{"compound": "Fe2USi2", "space_group": "I4/mmm", "method": "DFT (PBE)", "volume [Å3/atom]": 14.5}
{"compound": "K2MgV2O7", "space_group": "P42/mnm", "method": "r2SCAN meta-GGA", "volume [Å3/atom]": 16.6, "observed": "volume 16.62 Å³/atom (diffraction)"}
{"compound": "BiAuK2", "space_group": "Cmcm", "method": "r2SCAN+rVV10", "volume [Å3/atom]": 34.2}
{"compound": "Ti4Li3O9", "space_group": "C2/m", "method": "r2SCAN meta-GGA", "volume [Å3/atom]": 9.7}
{"compound": "Ga4Ti3", "space_group": "I4/mmm", "method": "DFT (PBEsol)", "volume [Å3/atom]": 15.7}
{"compound": "Re7B3", "space_group": "P6_3mc", "method": "DFT (PBE)", "volume [Å3/atom]": 12.1}
{"compound": "AgTlS2", "space_group": "Pmc2_1", "method": "HSE06 hybrid DFT", "volume [Å3/atom]": 25.8}
{"compound": "Mn2La4P2O5", "space_group": "P-4m2", "method": "r2SCAN meta-GGA", "volume [Å3/atom]": 18.4}
{"compound": "TcMnO3", "space_group": "Pnma", "method": "HSE06 hybrid DFT", "volume [Å3/atom]": 10.6}
{"compound": "Ti2BaOTe2", "space_group": "P4/mmm", "method": "r2SCAN meta-GGA", "volume [Å3/atom]": 23.5}
{"compound": "BiSr2KTe4", "space_group": "P4/mmm", "method": "r2SCAN meta-GGA", "volume [Å3/atom]": 36.6}
{"compound": "Ni5Be2Al", "space_group": "P4/mmm", "method": "r2SCAN meta-GGA", "volume [Å3/atom]": 9.8}
{"compound": "antiperovskite PdCo3N", "method": "r2SCAN meta-GGA", "volume [Å3/atom]": 10.9}
{"compound": "LuY2O4I", "space_group": "Cmcm", "method": "HSE06 hybrid DFT", "volume [Å3/atom]": 17.4}
{"compound": "SnZrTe", "space_group": "P4/nmm", "method": "r2SCAN meta-GGA", "volume [Å3/atom]": 24.6}
{"compound": "Bi2Rh5Mg2Lu", "space_group": "R-3m", "method": "r2SCAN meta-GGA", "volume [Å3/atom]": 17.1}
{"compound": "ZnCd3Te2Se2", "space_group": "Pc", "method": "r2SCAN meta-GGA", "volume [Å3/atom]": 30.1}
{"compound": "Be2Cl3F", "space_group": "P-31m", "method": "r2SCAN+rVV10", "volume [Å3/atom]": 19.2}
{"compound": "Zr6N6I3Cl5", "space_group": "P1", "method": "r2SCAN+rVV10", "volume [Å3/atom]": 22.4}
{"compound": "Re2ThLi2O7", "space_group": "I4/mmm", "method": "r2SCAN meta-GGA", "volume [Å3/atom]": 11.8}
{"compound": "K2CuSe2", "space_group": "Pmm2", "system": "no spin", "method": "r2SCAN meta-GGA", "volume [Å3/atom]": 28.4}
{"compound": "HgAgSI", "space_group": "P2_12_12_1", "method": "r2SCAN+D4", "volume [Å3/atom]": 29.3, "observed": "HgAgSI (Pmma): volume 29.06 Å³/atom (diffraction)"}
{"compound": "Al4Pt4Ce", "space_group": "P4/nmm", "method": "r2SCAN meta-GGA", "volume [Å3/atom]": 17.0}
{"compound": "BeLi2Si", "space_group": "F-43m", "method": "DFT (PBE)", "volume [Å3/atom]": 11.8}
{"compound": "NiAs-type ZrTe", "space_group": "P63/mmc", "method": "r2SCAN meta-GGA", "volume [Å3/atom]": 24.1, "observed": "volume 22.49 Å³/atom (diffraction)"}
{"compound": "V6IrSb", "space_group": "Pm-3", "method": "r2SCAN meta-GGA", "volume [Å3/atom]": 14.2}
{"compound": "Pt2Mg3Y4", "space_group": "P2/m", "method": "r2SCAN meta-GGA", "volume [Å3/atom]": 25.3}
{"compound": "Ni3Ba2Si3P6", "space_group": "R32", "method": "r2SCAN meta-GGA", "volume [Å3/atom]": 18.7}
{"compound": "PbMnMg", "space_group": "P4/nmm", "method": "r2SCAN meta-GGA", "volume [Å3/atom]": 22.0}
{"compound": "Lu2RbCsO4", "space_group": "Pnma", "method": "HSE06 hybrid DFT", "volume [Å3/atom]": 17.1}
{"compound": "NiNbN2", "space_group": "C2/m", "method": "r2SCAN+rVV10", "volume [Å3/atom]": 12.1}
{"compound": "Fe2CoRh", "space_group": "P4/mmm", "method": "DFT (PBE)", "volume [Å3/atom]": 12.7}